Computed values

HSE06 run on Zn3In2S6 (space group No. 156), +2.25% uniaxial strain along [1-100] finished: theoretical min. direct gap = 0.841 eV; vs expt.: unstrained Zn3In2S6 (P3m1): band gap = 2.8 eV (optical absorption)
HSE06@PBE run on cubic CsPbBr3 finished: theoretical min. direct gap = 2.111 eV
HSE06@PBE run on cotunnite-type CaH2 (space group No. 62) finished: theoretical min. direct gap = 5.009 eV
rev-vdW-DF2 run on WMoS3Se (space group P3m1), +6.75% shear strain between [1-100] and [11-20] finished: theoretical min. direct gap = 1.595 eV